First-principles data

DD-r²SCANH run on tetragonal Cs2GeCl5I (space group I4mm) finished: computed smallest direct gap = 3.606 eV
DFT-PBEsol run on hexagonal WZrTiN3 (space group P-6), cell parameters taken from TiNbWN3 finished: resistivity from phonons at 300 K (in the basal plane) = 26.09 μΩ cm, resistivity from phonons at 300 K (along c) = 35.24 μΩ cm, electron-phonon coupling constant λ = 0.343, electrons' mean free path at 300 K = 5.603 nm
DFT-r2SCAN run on orthorhombic SnMgO3 (space group Amm2) finished: computed band gap = 2.2 eV [observed: SnMgO3 (phase not stated): optical gap 3.38 eV (film, direct allowed, spray-deposited from 1:1 Mg:Sn solution, annealed at 500 C, Tauc plot)]
DFT-PBEsol run on B2 PtAl finished: bulk modulus = 203 GPa
DFT-r2SCAN run on monoclinic ordered AgInSe0.5S1.5 (space group C2), ε_biax = +1% in the (001) plane finished: volume = 26 Å³ per atom
DFT-HSE06 run on tetragonal ordered MgGe0.5Si0.5N2 (space group I-4) finished: computed band gap = 4.8 eV
DFT-PBEsol run on Ti6Sc2O (space group P-3m1) finished: volume = 16 Å³ per atom
DFT-r2SCAN run on trigonal ordered Cd0.25Zn0.75Se0.75Te0.25 (space group P3m1), +0.75% [11-20] uniaxial strain finished: volume = 26 Å³ per atom
r²SCAN+D4 run on rhombohedral Mg2CaP2O8 (space group R-3) finished: hole mass (harmonic mean over directions) = 3.317 m_e
DFT (LDA) run on trigonal GaZnCsF6 (space group P312) (remark: doubtful) finished: hole mass (harmonic mean over directions) = 4.912 m_e
PET-OMat-S (machine-learned potential) run on Zr2InN (space group P63/mmc), +0.75% uniaxial strain along [0001] finished: lowest optical phonon at the zone centre (negative if imaginary) = 60.19 cm⁻¹
DFT (LDA) run on orthorhombic ordered ScTiSi0.5Ge0.5 (space group Imma) (remark: doubtful: it includes the strain energy of another functional's geometry) finished: energy of mixing from ScTiSi and ScTiGe in the P4/nmm structure = 0.051 meV/atom
DFT-r2SCAN run on tetragonal SiSe2 (space group I-42d) finished: volume = 26 Å³ per atom [observed: SiSe2 (Ibam): volume 28.28 Å³/atom (diffraction)]
DFT-PBEsol run on C16 NiZr2 (space group I4/mcm) finished: volume = 18 Å³ per atom [observed: volume 18.47 Å³/atom (diffraction)]
DFT-HSE06 run on orthorhombic AuPtRhHf (space group Pmmm) finished: energy of formation = -1.0 eV per atom
PET-OMat-S (machine-learned potential) run on tetragonal CuRuAlCo (space group I4/mmm) finished: bulk modulus = 156 GPa